First-principles data

formula	symmetry	experimental value	method	remark	calculated band gap [eV]
BaCu2Te2	I4/mmm	-	HSE	-	0.77
Sr3AsN	Pnma	-	HSE	-	1.56
Al2CdGeAs4	I-42m	-	r2SCAN+rVV10	-	1.39
Ba2Cs2Te3	I4/mmm	-	DD-RSH-CAM with spin-orbit coupling	-	2.53
B8 magnesium telluride	-	MgTe (F-43m): band gap = 3.6 eV	r²SCAN	-	1.40
Zn3MoO5	P1	-	r²SCAN	-	0.00
Cu2NdLiO4	P4/mmm	-	r²SCAN	4f levels left out	0.12
ordered FrSr0.75Ca0.25Bi	P4/nmm	-	HSE06 with spin-orbit coupling	-	0.67
VThO3N	C2/m	-	HSE	-	3.72
BeMgTe2	P3m1	-	HSE	-	1.73
TaNb7Mn16Sn8	I4mm	-	r²SCAN	-	0.00
KSrTiRuO6	Pmmm	-	HSE	-	2.40